{"formula": "TiSiC2", "sg": "P63mc", "case": "-1.5% isotropic strain within the (10-10) plane", "xc": "DFT (r2SCAN)", "unit cell dimension c [Å]": 10.21, "crystallographic density Dx [g/cm³]": 3.619, "nearest-neighbor distance averaged over all atoms [Å]": 1.901, "minimum first-shell distance around Si [Å]": 1.858, "d_max from Si to its first coordination shell [Å]": 1.945, "perpendicular strain ε⊥ along the (10-10) normal [%]": 1.063}
{"formula": "LaPd2Au", "sg": "R-3m", "xc": "PET-OMAD-S (machine-learned potential)", "C44 [GPa]": 4.11, "VRH Poisson's ratio": 0.412, "longitudinal sound speed in the polycrystalline material [km/s]": 2.888, "polycrystalline shear wave velocity [km/s]": 1.114, "Debye temperature from elastic constants [K]": 135.8}
{"formula": "TiTaNb2", "sg": "F-43m", "xc": "DFT (PBEsol)", "D(E) averaged from about 0.2 eV below to about 0.2 eV above EF [states/eV per atom]": 1.755, "Fermi velocity averaged over the Fermi surface [10⁵ m/s]": 4.197, "isotropic shear modulus μ (Hill approximation) [GPa]": 32.88, "Hill-averaged Young's modulus [GPa]": 92.69, "C11 [GPa]": 220.4, "C12 [GPa]": 146.2}
{"formula": "Ni5Pb", "sg": "Cmmm", "xc": "DFT (LDA)", "magnetic moment per atom [μ_B/atom]": 0.0}
{"formula": "Sr2CuGa", "sg": "R3m", "xc": "hybrid DFT (HSE06)", "theoretical E_gap [eV]": 0.0}
{"formula": "Ba5In", "sg": "P4/mmm", "case": "-2.4% isotropic strain within the (100) plane", "xc": "HSE12", "V/N [Å³ per atom]": 57}
{"formula": "palmierite-type Sr3V2O8", "case": "-3.6% (0001) biaxial strain, out-of-plane dimension fixed", "xc": "DD-RSH-CAM", "theoretical direct band gap [eV]": 7.439, "experimental value": "unstrained Sr3V2O8 (R-3m): band gap = 3.45 eV (powder, 295 K, UV-visible diffuse reflectance)"}
{"formula": "Li3Cl2At", "sg": "Imm2", "xc": "hybrid DFT (HSE06)", "remark": "doubtful: it includes the strain energy of another functional's geometry", "heat of formation [eV atom⁻¹]": -1.8}
{"formula": "CsO", "sg": "Cmce", "case": "+2.25% axial strain in the [010] direction", "xc": "hybrid DFT (HSE06)", "theoretical E_gap [eV]": 3.2}
{"formula": "YNiIn2", "sg": "Cmcm", "xc": "optB88-vdW", "D(E) averaged from about 0.4 eV below to about 0.4 eV above EF [states/eV per atom]": 0.499}
{"formula": "Cd4MgZnSe5Te", "sg": "Cm", "xc": "DFT (LDA)", "remark": "doubtful: it includes the strain energy of another functional's geometry", "heat of formation [eV atom⁻¹]": -0.6}
{"formula": "Sn5SSe2Te2", "sg": "R3m", "xc": "PET-OMat-S (machine-learned potential)", "lowest optical phonon frequency at Γ (imaginary shown as negative) [cm^-1]": 13.64}
{"formula": "L12 TiRh3", "xc": "GAM", "heat of formation [eV atom⁻¹]": -0.5}
{"formula": "NiIn2", "sg": "Fm-3m", "case": "-1% isotropic strain within the (001) plane", "xc": "DFT (r2SCAN)", "D(E) averaged from about 0.2 eV below to about 0.2 eV above EF [states/eV per atom]": 0.423, "Fermi velocity averaged over the Fermi surface [10⁵ m/s]": 10.14, "strain energy [meV per atom]": 2.107, "average in-plane stress (σxx + σyy)/2 (tensile > 0) [GPa]": -1.720}
{"formula": "BaHfSiO5", "sg": "C2/c", "xc": "r²SCAN+D3(BJ)-ATM", "average high-frequency dielectric constant": 3.458, "directionally averaged long-wavelength refractive index": 1.859}
{"formula": "L10 PtPd", "sg": "P4/mmm", "case": "constrained to the MnPd lattice", "xc": "DFT (r2SCAN)", "D(E) averaged from about 0.4 eV below to about 0.4 eV above EF [states/eV per atom]": 1.136, "highest Γ-point phonon frequency of the simulation cell [cm^-1]": 194.1}
{"formula": "TiAuZnSn", "sg": "Pmmm", "xc": "optB86b-vdW", "D(E) averaged from about 0.2 eV below to about 0.2 eV above EF [states/eV per atom]": 0.472, "Fermi velocity averaged over the Fermi surface [10⁵ m/s]": 4.523}
{"formula": "Ta3NbCo4Si4", "sg": "P-43m", "xc": "DFT (r2SCAN)", "average high-frequency dielectric constant": 18.51, "directionally averaged long-wavelength refractive index": 4.303, "refractive index difference ne − no": 0.000}
{"formula": "Cd2HgZn3Te6", "sg": "P3m1", "xc": "PET-OMat-S (machine-learned potential)", "lowest optical phonon frequency at Γ (imaginary shown as negative) [cm^-1]": 18.32, "average lattice thermal conductivity at 300 K [W/(m K)]": 1.867, "300 K lattice thermal conductivity (LTC) transverse to the c axis [W/(m K)]": 2.108, "lattice thermal conductivity parallel to c (300 K) [W/(m K)]": 1.387, "isotopically pure lattice thermal conductivity κ_pure at 300 K, averaged over x, y and z [W/(m K)]": 1.890}
{"formula": "Mo3Ge2Si4", "sg": "C222", "xc": "SevenNet-l3i5 (machine-learned potential)", "remark": "without LO-TO splitting", "highest optical phonon frequency at Γ [cm^-1]": 357}
{"formula": "Hf2ZrTiO8", "sg": "Imm2", "xc": "DD-RSH-CAM", "theoretical direct band gap [eV]": 5.455}
{"formula": "HfZr3P2", "sg": "I4mm", "xc": "DFT (r2SCAN)", "remark": "without LO-TO splitting", "highest optical phonon frequency at Γ [cm^-1]": 338}
{"formula": "TiWGe", "sg": "P4/nmm", "xc": "PET-OMAD-S (machine-learned potential)", "V/N [Å³ per atom]": 15}
{"formula": "SnSi2", "sg": "Imma", "case": "-0.75% isotropic strain within the (001) plane", "xc": "rSCAN", "theoretical E_gap [eV]": 0.0}
{"formula": "HfW3S6Te2", "sg": "P3m1", "xc": "r²SCAN+D3(BJ)", "heat of formation [eV atom⁻¹]": -0.9}
{"formula": "GaN", "sg": "P42/mnm", "case": "at 4 GPa", "xc": "hybrid DFT (HSE06)", "theoretical direct band gap [eV]": 3.336, "experimental value": "GaN (2H, P63mc) at ambient pressure: band gap = 3.5 eV (2 K, gap at Gamma)"}
{"formula": "theta-Al2Cu", "xc": "EAM (force field)", "V/N [Å³ per atom]": 16, "experimental value": "volume = 14.96 Å³/atom (diffraction)"}
{"formula": "MoZn2Ga", "sg": "P4/mmm", "xc": "vdW-DF2", "C13 [GPa]": 79.87, "C33 [GPa]": 118.3, "C44 [GPa]": 53.84, "VRH Poisson's ratio": 0.338}
{"formula": "Pb4SnSe2Te3", "sg": "R3m", "case": "-4.5% (0001) biaxial strain, out-of-plane dimension fixed", "xc": "hybrid DFT (HSE06)", "theoretical E_gap [eV]": 0.0}
{"formula": "Ti3Cu", "sg": "Pm-3n", "case": "constrained to the Ti3Au lattice", "xc": "DFT (LDA)", "D(E) averaged from about 0.2 eV below to about 0.2 eV above EF [states/eV per atom]": 1.360}
{"formula": "Nb3WS8", "sg": "R-3m", "xc": "r²SCAN+D3(BJ)", "V/N [Å³ per atom]": 19}
{"formula": "Ba3Bi2O8", "sg": "R-3m", "xc": "DSH+SOC", "theoretical E_gap [eV]": 4.3}